{"formula": "ordered Ge0.25Si0.75O2", "sg": "C2, #5", "case": "-1.6% uniaxial strain along [010]", "xc": "HSE06@PBE", "calculated energy gap [eV]": 6.8}
{"formula": "Cr1 Hf2 N2 W1", "sg": "P4mm, #99", "xc": "DFT (PBEsol)", "calculated energy gap [eV]": 0.0}
{"formula": "Na6 Sn2 Zn1", "sg": "C2/m, #12", "case": "+3.6% biaxial strain in the (010) plane", "xc": "DFT (PBEsol)", "calculated energy gap [eV]": 0.0}
{"formula": "Ga2 Nb1 Ti1", "sg": "Pmmm, #47", "xc": "revPBE", "calculated energy gap [eV]": 0.0}
{"formula": "Ag3 K2 Na3 Se4", "sg": "Cm, #8", "case": "+2% biaxial strain in the (001) plane", "xc": "DFT (PBEsol)", "calculated energy gap [eV]": 0.9}
{"formula": "3C-silicon carbide", "sg": "F-43m, #216", "case": "+4.5% biaxial strain in the (001) plane", "lab value": "unstrained SiC (β (cubic, diamond-type), F-43m): band gap 2.2 eV", "xc": "DFT-LDA", "calculated energy gap [eV]": 0.6}
{"formula": "InGa7PAs7", "sg": "Cm", "case": "+3% biaxial strain in the (001) plane, other dimensions held", "xc": "DFT (PBE)", "calculated energy gap [eV]": 0.0}
{"formula": "ordered Zr0.2Ti0.8N", "sg": "C2/m, #12", "case": "-3% uniaxial strain along [010], other dimensions held", "xc": "r2SCAN meta-GGA", "calculated energy gap [eV]": 0.0}
{"formula": "Cr1 Si6 Zr2", "sg": "C222, #21", "case": "-3.6% biaxial strain in the (100) plane", "xc": "DFT (PBE)", "calculated energy gap [eV]": 0.0}
{"formula": "CdGa2Te4 (cadmium gallium telluride)", "sg": "I-4, #82", "case": "on the lattice of CdIn2Te4", "xc": "DFT (PBE)", "calculated energy gap [eV]": 0.8}
{"formula": "Pb1 Sc2 Te4", "sg": "R-3m, #166", "xc": "rev-vdW-DF2", "calculated energy gap [eV]": 0.6}
{"formula": "SiAs2CSe5", "sg": "P3m1", "xc": "DFT (PBE)", "calculated energy gap [eV]": 0.0}
{"formula": "As5 B3 In2", "sg": "Imm2, #44", "xc": "PBE+D3", "calculated energy gap [eV]": 0.0}
{"formula": "Hg2SSe", "sg": "Cm", "case": "+1.6% biaxial strain in the (010) plane", "xc": "DFT (PBEsol)", "calculated energy gap [eV]": 0.0}
{"formula": "As2 F4 Ge1 Mo1", "sg": "Amm2, #38", "xc": "HSE06 hybrid DFT", "calculated energy gap [eV]": 1.5}
{"formula": "C2 Hf1 Si1", "sg": "P63mc, #186", "case": "+0.8% biaxial strain in the (0001) plane", "xc": "HSE06@PBE", "calculated energy gap [eV]": 1.9}
{"formula": "C6 Hf1 Si5", "sg": "P3m1, #156", "xc": "HSE06@PBE", "calculated energy gap [eV]": 2.0}
{"formula": "2H-CuGaO2", "sg": "P63/mmc", "lab value": "CuGaO2 (phase not stated): optical gap 3.6 eV (direct absorption edge, at F and L points)", "xc": "DFT-LDA", "calculated energy gap [eV]": 1.0}
{"formula": "ordered SrHf0.5Zr0.5O3", "sg": "P4/mmm, #123", "xc": "GW (G0W0@PBE)", "calculated energy gap [eV]": 5.0}
{"formula": "Ba2PbTiO6", "sg": "Fm-3m", "xc": "HSE06 hybrid DFT", "calculated energy gap [eV]": 3.0}
{"formula": "B3 aluminium phosphide", "lab value": "band gap 2.45 eV (300 K, indirect absorption edge)", "xc": "GLLB-SC", "calculated energy gap [eV]": 2.8}
{"formula": "Hf3Nb2N5", "sg": "R-3m", "case": "at 3 GPa", "xc": "SCAN", "calculated energy gap [eV]": 0.0}
{"formula": "zeta phase FeZn13", "case": "+3% shear strain between [100] and [010]", "xc": "DFT (PBEsol)", "calculated energy gap [eV]": 0.0}
{"formula": "Au2 Br2 Cl1 Na1", "sg": "P3m1, #156", "case": "at 2 GPa", "xc": "DFT (PBEsol)", "calculated energy gap [eV]": 0.0}